crystal; symmetry; theory; result; lab value
ZnCl2; P-3m1; HSE06+D3; "calculated smallest valence-to-conduction band separation at the same k-point 5.99 eV; calculated density 3.64 g cm⁻³"; ZnCl2 (phase not stated): density = 2.91 g/cm³ (specific gravity)
CdZn2BeTe4; I-42m; HSE06; calculated smallest valence-to-conduction band separation at the same k-point 2.51 eV; -
Cs3NaMg4Te4Cl4; No. 215; HSE06; "calculated smallest valence-to-conduction band separation at the same k-point 3.88 eV; calculated band gap including spin-orbit coupling 3.65 eV"; -
cubic gallium arsenide; -; r2SCANh; "calculated smallest valence-to-conduction band separation at the same k-point 1.49 eV; calculated density 5.31 g cm⁻³; energy above the convex hull of competing phases -482 meV/atom"; band gap = 1.42 eV (cubic, direct), density = 5.32 g/cm³ (cubic, 298 K)
Mg4TiN4; No. 2; r2SCANh; "calculated smallest valence-to-conduction band separation at the same k-point 3.01 eV; calculated density 3.15 g cm⁻³; energy above the convex hull of competing phases 35 meV/atom"; -
CaBiO(CO3)F; Pcca; HSE06; calculated smallest valence-to-conduction band separation at the same k-point 4.04 eV; -
La3InO6; No. 148; HSEsol; "calculated smallest valence-to-conduction band separation at the same k-point 5.05 eV; calculated band gap including spin-orbit coupling 4.95 eV; calculated density 6.35 g cm⁻³; energy above the convex hull of competing phases 29 meV/atom"; -
BeAu2O4; No. 70; HSE06; "calculated smallest valence-to-conduction band separation at the same k-point 2.26 eV; calculated band gap including spin-orbit coupling 2.20 eV"; -
InGaTeSe; Pnma; HSE06; "calculated smallest valence-to-conduction band separation at the same k-point 1.49 eV; calculated band gap including spin-orbit coupling 1.41 eV"; -
Ge7Se12Cl4; P-4; HSE06+D3; "calculated smallest valence-to-conduction band separation at the same k-point 2.65 eV; calculated band gap including spin-orbit coupling 2.48 eV; calculated density 4.39 g cm⁻³; energy above the convex hull of competing phases 8 meV/atom"; -
MgFeSi2N4; No. 4; HSE06; calculated smallest valence-to-conduction band separation at the same k-point 3.69 eV; -
SrY2Ge4O12; No. 125; HSE06; "calculated smallest valence-to-conduction band separation at the same k-point 5.26 eV; calculated band gap including spin-orbit coupling 5.24 eV"; -
Li18CaMg2Hf6Zr6N24; P-3m1; HSE06; "calculated smallest valence-to-conduction band separation at the same k-point 2.74 eV; calculated band gap including spin-orbit coupling 1.96 eV"; -
WTeSe; No. 58; HSE06; "calculated smallest valence-to-conduction band separation at the same k-point 1.40 eV; calculated band gap including spin-orbit coupling 1.13 eV"; -
YZn3P3; No. 194; HSE06; "calculated smallest valence-to-conduction band separation at the same k-point 1.97 eV; calculated band gap including spin-orbit coupling 0.78 eV"; -
monoclinic calcium ferrate(IV); -; HSE06; "calculated smallest valence-to-conduction band separation at the same k-point 1.48 eV; calculated density 4.51 g cm⁻³; energy above the convex hull of competing phases 73 meV/atom"; -
delafossite copper aluminum oxide; No. 166; HSEsol; "calculated smallest valence-to-conduction band separation at the same k-point 3.90 eV; calculated density 5.23 g cm⁻³; energy above the convex hull of competing phases -37 meV/atom"; density = 5.104 g/cm³ (rhombohedral, X-ray)
LaReBeB3; No. 55; HSE06; calculated smallest valence-to-conduction band separation at the same k-point 0.34 eV; -
1T-hafnium diselenide; -; HSE06; "calculated smallest valence-to-conduction band separation at the same k-point 2.27 eV; calculated band gap including spin-orbit coupling 1.00 eV"; smallest direct gap = 2.02 eV (1T, reflectivity), band gap = 1.24 eV (300 K, transmittance and thermoreflectance)
In3B7N10; No. 174; HSE06; "calculated smallest valence-to-conduction band separation at the same k-point 0.67 eV; calculated band gap including spin-orbit coupling 0.67 eV"; -
RuSiAsP; Pnma; r²SCAN; calculated smallest valence-to-conduction band separation at the same k-point 0.82 eV; -
ThZnAsN; No. 129; r2SCANh; "calculated smallest valence-to-conduction band separation at the same k-point 1.18 eV; calculated band gap including spin-orbit coupling 1.04 eV; calculated density 8.47 g cm⁻³; energy above the convex hull of competing phases -162 meV/atom"; -
CrICl; No. 59; HSE06; calculated smallest valence-to-conduction band separation at the same k-point 3.29 eV; -
Lu2S3; R-3m; HSE06; "calculated smallest valence-to-conduction band separation at the same k-point 3.71 eV; calculated band gap including spin-orbit coupling 3.09 eV"; Lu2S3 (R-3c): band gap = 3.2 eV